DFT results

NiSi in Pmmn, -2.4% uniaxial strain along [010] by GGA-PBEsol => softest optical mode frequency at q = 0 (negative if unstable) 186.8 cm-1
Nb4CS3 in P3m1 by PET-MAD-S 1.6 (machine-learned potential) => enthalpy of formation -0.9 eV/atom
Cu4In3Sn in Pmm2, +2% uniaxial strain along [100], other dimensions held by GGA-PBE => density of states within about 0.2 eV of the Fermi energy 0.347 states/eV per atom, elastic strain energy 1.692 meV atom⁻¹, uniaxial stress σ (positive in tension) 1.513 GPa
Ba2Pd4PAs3 in P4mm, biaxially strained by +2% in the (110) plane by GGA-PBE (remark: doubtful) => elastic strain energy 3.116 meV atom⁻¹
SnPt2Se6 in P-3m1 by r2SCAN+D3(BJ) => enthalpy of formation -0.4 eV/atom
strontium titanium trioxide (SrTiO3) in Amm2 by rigid-ion Morse (force field) (remark: doubtful) => cell volume per atom 12 Å³/atom [measured: SrTiO3 (Pm-3m): volume 11.91 Å³/atom (diffraction)]
YAgOTe in R3m by GGA-PBEsol => unit-cell parameter a 3.893 Å, c 18.38 Å, mass density 7.029 g/cm3, average nearest-neighbour interatomic distance 2.511 Å
NaCuVO4 in P4_322 by PBE+U => enthalpy of formation -1.8 eV/atom
PtPb in P6_3/mmc, biaxially strained by -0.5% in the (10-10) plane by GGA-PBE => density of states within about 0.2 eV of the Fermi energy 0.514 states/eV per atom, average Fermi velocity 7.571 10⁵ m/s, elastic strain energy 0.480 meV atom⁻¹, average in-plane stress (tensile positive) -0.696 GPa
ordered Ge0.75Si0.25 in P3m1, biaxially strained by +1.5% in the (0001) plane by Tersoff (force field) => cell volume per atom 22 Å³/atom
Pb2AsI in Amm2 by HSE06@PBE => computed band gap 0.5 eV
ordered Si0.5Ge0.5 in P3m1, biaxially strained by +3.6% in the (0001) plane by Tersoff (force field) => softest optical mode frequency at q = 0 (negative if unstable) 92.83 cm-1
Mn2Ga2Ge in P-4c2 by GGA-PBE => enthalpy of formation 0.1 eV/atom
Mn2PBr in P3m1, at the lattice parameters of Mn2PI by rVV10 => computed band gap 0.0 eV
Mn2PtPd in Pmmm, +1.2% [100] uniaxial strain by GGA-PBE (remark: doubtful: the run may have ended in a false, metastable or unconverged electronic or spin state) => density of states within about 0.4 eV of the Fermi energy 0.491 states/eV per atom
CoNi3Al4 in Im-3m, biaxially strained by +1% in the (001) plane by GGA-PBEsol => magnetization M 0.1 μB/atom